formula  space group  case  method  computed band gap [eV]  experimental value
Rb2Au2I3Cl3  P1  -  HSE06@PBE  0.76  -
TaW  C2/m  (100) surface, 11.2 Å film  DFT (r2SCAN)  0.00  -
MgCdZn4O6  Cm  (010) surface, 5.0 Å film  vdW-DF-cx  1.95  -
chalcopyrite copper aluminium diselenide(110) surface  -  film 8.0 angstroms in thickness  r²SCAN+D3(BJ)-ATM  1.70  bulk CuAlSe2 (I-42d): band gap 2.67 eV (295 K)
RuSi3W2Zr3  Amm2  -  DFT (r2SCAN)  0.00  -
ordered Ta0.75Nb0.25Cr2  P3m1  -  optB88-vdW  0.00  -
AlKTe2  I4/mcm  -  GW (G₀W₀@PBE)  2.71  -
ordered Sr0.5Ca0.5ZrO3  I-42m  -  PBE0@PBE  6.36  -